Simulation summary

crystal & space group & case & theory & mean atomic volume [Å³/atom] & experiment \\
\hline
Ag$_{4}$CaLi$_{2}$Sr$_{5}$ & C2/m & - & DFT (LDA) & 27 & - \\
Ge5SSe3Te & R3m & - & hybrid DFT (HSE06) & 24 & - \\
InPbTe & C2/m & - & r2SCAN+rVV10 & 38 & - \\
LiTlSSe & Cc & - & DFT-PBEsol & 25 & - \\
Cu₂InBSe₄ & I-4, tetragonal & - & DFT (LDA) & 20 & - \\
CH$_{2}$ClF & P2$_{1}$ & at 2 GPa & rVV10 & 11 & CH2ClF (P21) at ambient pressure: volume = 13.39 Å³/atom (30 K, diffraction) \\
Bi$_{2}$In$_{6}$SbSeTe$_{2}$ & Cm & - & DFT-PBEsol & 28 & - \\
Li$_{2}$Na$_{2}$SeTe & P4mm & - & DFT-PBEsol & 23 & - \\